First-principles data

| formula | symmetry | system | measured | theory | remark | result |
|---|---|---|---|---|---|---|
| Zn$_{6}$S$_{5}$Te | Cm, No. 8 | uniaxial strain ε = +2% along [100] | - | Stillinger-Weber (force field) | - | energy difference ΔE with respect to the unstrained lattice 2.188 meV/atom; tension-positive uniaxial stress 1.629 GPa |
| Bi$_{3}$SbTe$_{6}$ | - | 2D sheet, in-plane strain: +3.2%, biaxial | - | LDA | - | computed energy band gap 0.5 eV |
| GaBAsSb | R3m, No. 160 | - | - | MACE-MPA-0 (machine-learned potential) | without LO-TO splitting | highest phonon wavenumber at q = 0 (without LO–TO splitting) 488 1/cm |
| molybdenum iron gallium carbide (Mo$_{3}$Fe$_{3}$Ga$_{2}$C$_{2}$) | P$\bar{4}$m2, No. 115 | - | - | PBE | - | magnetization M 0.5 μB/atom |
| yttrium zinc gallium oxide (YZnGaO$_{4}$) | R3m, No. 160 | - | - | SevenNet-0 (machine-learned potential) | without LO-TO splitting | highest phonon wavenumber at q = 0 (without LO–TO splitting) 635 1/cm |
| MnFeAs | P-62m | - | - | AM05 | doubtful | electronic DOS in a window of about ±0.2 eV centered on the Fermi energy 0.520 states/eV per atom; spin polarization around the Fermi energy -42.55 % |
| ZrPd$_{3}$Si$_{3}$Ge | Pm, No. 6 | - | - | PBEsol | - | mass density 7.636 g cm⁻³; mean nearest-neighbour distance 2.500 angstrom; unit cell dimension a 5.622 angstrom; unit-cell edge length b 3.888 angstrom; length of lattice vector c 5.769 angstrom; interaxial angle β in the conventional cell 101.9 degrees |
| lead tin titanium oxide (Pb$_{2}$SnTiO$_{6}$) | R3m, No. 160 | - | - | PBEsol | - | lowest q = 0 optical phonon frequency ν$_{opt}$ (minus sign if imaginary) -101.0 1/cm; mean clamped-ion dielectric constant 6.755; mean long-wavelength refractive index 2.599; extraordinary minus ordinary refractive index -0.032 |
| GaB3N3As | Pmm2 | at 2 GPa | - | GFN1-xTB (tight binding) | doubtful: it relaxed to a cell whose proportions differ from the given one's by over 8% | computed smallest direct gap 0.542 eV |
| strontium lead titanium oxide (SrPbTi$_{2}$O$_{6}$) | Amm2, No. 38 | biaxial ε$_{∥}$ = -3%, (001) plane | Pb0.5Sr0.5TiO3 (alloy): optical gap 3.55 eV (film) | PBEsol | - | computed energy band gap 2.3 eV |
| indium gallium nitride (InGaN$_{2}$) | P3m1, No. 156 | - | In0.5Ga0.5N (alloy, wurtzite, P63mc): band gap 1.75 eV (film, 295 K, optical absorption) | HSE06 | - | computed smallest direct gap 1.064 eV |
| niobium gallium phosphide (NbGaP) | P$\bar{6}$2m, No. 189 | - | - | MACE-MPA-0 (machine-learned potential) | - | elastic tensor component C$_{44}$ 21.72 GPa |
| Rb4GeS4 | P-43m | -1.5% biaxial strain in the (001) plane | - | PBEsol | - | mass density 3.260 g cm⁻³; mean nearest-neighbour distance 2.686 angstrom; min. Ge–1NN distance 2.243 angstrom; longest Ge–X distance (X = first-shell neighbor) 2.243 angstrom; (001) out-of-plane strain 0.825 % |
| zircon-type YAsO$_{4}$ | - | uniaxial strain ε = -0.8% along [100] | - | PBE0@PBE | - | computed smallest direct gap 6.420 eV |
| epsilon-FeSi | P213 | -0.8% biaxial strain in the (001) plane | - | SevenNet-l3i5 (machine-learned potential) | - | energy difference ΔE with respect to the unstrained lattice 0.976 meV/atom; direction-averaged in-plane stress σ$_{ip}$ (positive for tension) -1.772 GPa |
| Al$_{4}$Se$_{3}$S | P3m1, No. 156 | using the Ga$_{4}$Se$_{3}$S cell parameters | - | r²SCAN+D3(BJ) | - | mean nearest-neighbour distance 2.410 angstrom; mean distance between the aluminum site and the 4 closest atoms 2.448 angstrom |